Simulation summary

Formula, Space group, Case, measured, Functional, V/N [Å³ per atom]
SrAgSF, P4/nmm, -2.4% [001] uniaxial strain, -, PET-OMAD-S (machine-learned potential), 18.0
K2Li2AsBr, R3m, 0.5 GPa, -, DFT-LDA, 29.6
Ga3P2As, P-4m2, -, -, GGA-PBEsol, 20.9
beta-Si3N4, P63/m, +2% biaxial strain in the (10-10) plane, unstrained Si3N4 (P63/m): volume 10.42 Å³/atom (diffraction), SevenNet-0+D3(BJ) (machine-learned potential), 10.7
Ni2Cu3Al3, P4mm, at 5 GPa, -, PET-OMat-S (machine-learned potential), 12.2
Ge11Si, P3m1, -, -, GGA-PBEsol, 22.5
LaTeCl, P4/nmm, -, -, SCAN, 28.7
Pt2GeSi, Pmc21, -0.75% [010] uniaxial strain, -, DFT-LDA, 15.2
YF3, Pm-3m, -, YF3 (Pnma): volume 11.96 Å³/atom (diffraction), GGA-PBE, 20.9
SrCaCu2O4, I4/mmm, ε_biax = -0.5% in the (001) plane, -, PW91, 12.8
bcc wolfram, -, -, "volume 15.85 Å³/atom (298 K, diffraction)", GGA-PBEsol, 15.7
B5AlN6, P31m, -, -, GGA-PBE, 6.7